First-principles data

| formula | symmetry | system | experiment | functional | volume per atom [Å³/atom] |
|---|---|---|---|---|---|
| C$_8$NbSi$_7$ | P3m1, no. 156 | - | - | LDA | 10.6 |
| BrCl$_4$Li$_5$ | I4/mmm, no. 139 | under 8 GPa | - | PW91 | 14.9 |
| LiNaNb$_2$O$_6$ | R3, no. 146 | - | - | PET-OMAD-S (machine-learned potential) | 11.4 |
| Al$_2$GaSb$_4$Sc | P4/mmm, no. 123 | - | - | r2SCAN | 24.3 |
| defect chalcopyrite ZnGa2Te4 | I-4 | - | - | PBE | 31.6 |
| Ge4SSeTe2 | #12 | - | - | PET-OMAD-S (machine-learned potential) | 22.9 |
| CVW | Pna2$_1$, no. 33 | - | - | PBE | 11.8 |
| Cu$_2$La | P6/mmm, no. 191 | under 1 GPa | Cu2La (P6/mmm) at ambient pressure: volume 20.81 Å³/atom (diffraction) | PBE | 20.7 |
| AlInN$_4$Sc$_2$ | I$\bar{4}$m2, no. 119 | - | - | r2SCAN | 11.1 |
| HfZr2TiO8 | I-42m | - | - | PET-OMat-S (machine-learned potential) | 11.2 |
| In3GaP4 | I422 | at 0.5 GPa | - | PET-OMat-S (machine-learned potential) | 20.4 |
| HfTi3O8 | Cmmm | -1.5% biaxial strain in the (100) plane | - | PBEsol | 10.7 |
| BiO$_6$Sr$_2$Ta | P2$_1$/c, no. 14 | - | - | vdW-DF-C09 | 14.9 |
| MoO$_{12}$Re$_3$ | P4/mmm, no. 123 | - | - | PET-OMAD-S (machine-learned potential) | 13.3 |
| Al$_3$As$_2$P | I$\bar{4}$m2, no. 119 | +1.2% [001] uniaxial strain | - | PBE | 22.7 |
| AsIn$_4$P$_2$Sb | Cm, no. 8 | - | - | PET-OMat-S (machine-learned potential) | 29.6 |